AcGe3 (P63/mmc) / r2SCAN meta-GGA / relative width of the superconducting gap distribution on the Fermi surface (r2SCAN functional) 30 % / coherence length ξ of the defect-free superconductor calculated with the r2SCAN functional 150 nm / clean-limit London penetration depth 45 nm / twice the first moment of the Eliashberg function α²F(ω) in r2SCAN 135 meV² / ω_log (r2SCAN) 11.1 meV
Ba5Au4 (Cmce) / DFT (PBEsol) / shear modulus 7 GPa / Young's modulus 19 GPa
FeGd3O6 (Cmc21) / HSE06, on the structure from r2SCAN, of the electrons alone, at long wavelengths / optical anisotropy Δn 0.045 / refractive index 2.017
ordered Bi2Te2.5S0.5 (Cm) / r2SCAN+D4 / magnetic moment per atom 0.0 μ_B/atom
SnCrCuS4 (P4122) / r2SCAN meta-GGA / atomic volume 19 Å³/atom
Bi2SrO6 (P-31m) / HSE06 hybrid DFT / calculated VBM–CBM gap 2.8 eV; vs lab value: optical gap 2.0 eV (diffuse reflectance)
NiTeO4 (P21/c) / Boltzmann equation in r2SCAN+U / coherence fraction κC/κL at 300 K (r2SCAN+U, BTE) 1.14 % / mean relative phonon linewidth at 300 K (r2SCAN+U) 0.9 %
cobalt distannide (I4/mcm), (100)-oriented surface / r2SCAN meta-GGA / electron work function 4.4 eV
Cs2KCrCl6 (Fm-3m) / HSE06 hybrid DFT / atomic volume 31 Å³/atom
Fe11Mo6C5 (C2/m), (20-1)-oriented surface / r2SCAN meta-GGA / surface energy γ 2.7 J/m^2
calcium metaniobate (Pc) / r2SCAN+U / atomic volume 13 Å³/atom; vs lab value: CaNb2O6 (Pbcn): volume 12.41 Å³/atom (diffraction)
Bi3LiO6 (R3) / r2SCANh / clamped-ion dielectric permittivity ε(∞) 5.05 / min ω_opt(Γ) 74 1/cm / top of the phonon spectrum at Γ with the LO–TO correction applied 600 1/cm